Simulation summary

Ca2RuO5 (P2_1/c); HSE06 (remark: the magnetic order is undecided); total magnetic moment per atom 0.25 μB per atom
PdSiS3 (Pmma); HSE06 with spin-orbit coupling; offset of the lowest direct bandgap above the fundamental bandgap (HSE06 hybrid functional with spin–orbit interaction) 0.16 eV; HSE06 energy gap without minus with spin-orbit interaction 0.00 eV
InSn2Te (P-3m1); r2SCAN; total magnetic moment per atom 0.00 μB per atom
TaNb2O5 (R-3m); r2SCAN; total magnetic moment per atom 0.00 μB per atom
BaMnSc2S5 (Pnma); r2SCAN; theoretical energy gap 1.70 eV
InWO3 (P-1), no spin; r2SCAN; ρ 8.66 g cm⁻³; atomisation energy per atom 5.60 eV per atom
Rh(BF4)F2 (I4/mcm); r2SCAN; ρ 3.81 g cm⁻³; decomposition energy (negative if stable) 234 meV atom⁻¹; atomisation energy per atom 4.28 eV per atom; total DOS at the Fermi energy 0.11 per eV per atom
iron(III) titanate (Fe2TiO5) (Pc); r2SCAN+U; theoretical E_g^dir 2.15 eV; vs expt.: Fe2TiO5 (alloy, Cmcm): smallest direct gap = 2.16 eV (diffuse reflectance)